Pt2AuIn [P4/mmm] by PET-OMat-S (machine-learned potential) (remark: without LO-TO splitting) => top optical phonon 162 cm-1
Ca3SiO [Imma] by r2SCAN (remark: without LO-TO splitting) => top optical phonon 394 cm-1
In3GaP2Sb2 [Cm] by r2SCAN (remark: without LO-TO splitting) => top optical phonon 320 cm-1
Pb4CdS3Se2 [I4mm], +2.25% biaxial strain in the (110) plane, other dimensions held by r2SCAN (remark: without LO-TO splitting) => top optical phonon 223 cm-1
Cs4Na2Li2TeSe3 [Fmm2] by B3LYP (remark: without LO-TO splitting) => top optical phonon 261 cm-1
Mg3CdO4 [Pmmm] by PBEsol (remark: without LO-TO splitting) => top optical phonon 564 cm-1
BiSI [C2/m] by PET-OMAD-S+D3(BJ) (machine-learned potential) (remark: without LO-TO splitting) => top optical phonon 272 cm-1; vs measured: BiSI (Pnma): highest zone-centre phonon 284 cm⁻¹ (film, Raman)
HfTi2C [Cmmm] by PBEsol (remark: without LO-TO splitting) => top optical phonon 657 cm-1